With rMS-RPBEl, we obtain for ZnSiN2 (zinc silicon nitride) (R-3m) (uniaxial strain ∥ [11-20]: +1%, transverse dimensions constant) a strain energy per atom of 1.320 meV/atom and a uniaxial stress (+ tensile, − compressive) of 4.608 GPa.

Calculations on Ga3Pt2 (P-3m1) with HSE06 yield a volume of 16.4 A^3/atom. When it is measured, the volume is 15.95 Å³/atom (diffraction).

Calculations on MoZr2 (Fmmm) with HSE06 yield a N(E) within ~0.4 eV of E_F of 1.037 states/eV per atom.

Calculations on RhRuZnZr (Pmmm) with r²SCAN+rVV10 yield an E_f of -0.60 eV per atom.

With HSE06, we obtain for Cl3InLi2 (P-4m2) (4 GPa) a calculated E_gap of 3.95 eV.

With DD-RSH-CAM, we obtain for C2INO (P-1) (constrained to the C2BrNO lattice) a calculated E_g (direct) of 4.991 eV.

Calculations on BaAuIn2Ge (I4mm) with OFR2 yield a N(E) within ~0.2 eV of E_F of 0.323 states/eV per atom.

Calculations on Ru2Ti3Al (Amm2) with PET-OMat-S (machine-learned potential) yield a volume of 15.2 A^3/atom.

Calculations on MoRu2V3 (P4/mmm) with PET-OMAD-S (machine-learned potential) yield an elastic stiffness c44 of 86.71 GPa, a ν_H of 0.331, a longitudinal sound velocity v_l (polycrystalline) of 6.233 km s⁻¹, an isotropic aggregate V_S of 3.131 km s⁻¹ and a Debye temperature (elastic) of 440.3 K.

With PBEsol, we obtain for Y2NO (R-3m) (on the lattice of Sc2NO) a N(E) within ~0.2 eV of E_F of 0.185 states/eV per atom, a mean Fermi speed of 9.986 10⁵ m/s, an intraband plasma frequency ω_p (isotropic average) of 7.184 eV, an unscreened plasma energy in the basal plane of 7.167 eV, a ħω_p,c of 7.219 eV and a directionally averaged resistivity–mean free path product of 10.52 10⁻¹⁶ Ω m².

Calculations on Al2N2TaTi3 (P3m1) with HISS+SOC yield a calculated E_gap of 0.00 eV.

With r2SCAN, we obtain for As2O3 (P31c) (at 10 GPa) (remark: doubtful: two programs disagree under PBEsol) a mean NN distance of 1.800 angstrom, a smallest first-neighbour distance of oxygen of 1.788 angstrom and a longest O bond length in the first coordination shell of 1.864 angstrom.

Calculations on CaRhCoP2 (I-4m2) (+4.5% shear strain between [110] and [001]) with r2SCAN yield a N(E) within ~0.2 eV of E_F of 0.448 states/eV per atom, a spin polarization near E_F of 24.64 %, a largest atomic spin magnetic moment of 1.108 Bohr magnetons, a strain energy per atom of 8.233 meV/atom and a shear stress of 3.933 GPa.

With r2SCAN, we obtain for HfS8Si2Ti (I-4m2) (uniaxial strain ∥ [100]: -2.25%, transverse dimensions constant) a static ε_r of 17.2.

Calculations on Cu2Ni (P-3m1) (uniaxial strain ∥ [11-20]: +2.25%, transverse dimensions constant) with HSE06 yield a lowest zone-centre optic mode frequency (negative when imaginary) of 100.1 1/cm.

With HISS+SOC, we obtain for Al4Ga3Sb7 (R3m) a calculated E_gap of 1.20 eV.